Computed values

- LaNaSeTe [R-3m]: SevenNet-l3i5 (machine-learned potential) (remark: without LO-TO splitting) highest phonon wavenumber at q = 0 (without LO–TO splitting) 171 cm-1
- rocksaline MgMoN2, +3% isotropic strain within the (10-10) plane: r2SCAN+D3(BJ) atomic volume 10.0 Å^3/atom; vs observed: unstrained MgMoN2 (P63/mmc): volume = 9.68 Å³/atom (298 K, diffraction)
- MgSeO4 [I-4]: MS0 formation energy per atom -1.53 eV atom⁻¹; vs observed: MgSeO4 (phase not stated): formation enthalpy = -968.51 kJ/mol, or -1.673 eV/atom (298 K)
- Sr2Ru4Si2AsP [Amm2], -2% uniaxial deformation along [010]: AM05 atomic volume 17.6 Å^3/atom